Simulation summary

In the lab, Ti5Ge3 (P63/mcm) shows a volume of 16.06 Å³/atom (diffraction).
Q: What does revPBE give for Ti5Ge3 [P63/mcm]?
A: The average volume per atom is 16.5 Å³/atom.